Cr$_{7}$Se$_{9}$Br$_{3}$ (space group P1, no. 1)
functional: r2SCAN meta-GGA
net magnetic moment μ: 1.11 μ_B/atom

K$_{5}$Na$_{3}$O$_{4}$ (space group I$\bar{4}$2m, no. 121)
functional: HSE06 hybrid DFT
average volume per atom: 18.8 A^3/atom

Mn2Ga5 (space group P4/mbm)
functional: r2SCAN meta-GGA
remark: the magnetic order is undecided
maximum local magnetic moment: 2.87 μ_B
saturation magnetic polarisation J$_{s}$: 0.58 T
abs(P(E$_{F}$)): 27 %
energy gain of the FM state over the most stable alternative spin configuration: 1 meV per magnetic atom
measured: ordered moment = 1.777 μB (for Mn, neutron diffraction), saturation moment per atom = 0.3871 μB (magnetisation measurement)

Mn$_{3}$In$_{2}$TeO$_{12}$ (space group C2, no. 5)
functional: r2SCAN meta-GGA
maximum local magnetic moment: 2.45 μ_B
saturation magnetic polarisation J$_{s}$: 0.18 T
energy gain of the FM state over the most stable alternative spin configuration: -4 meV per magnetic atom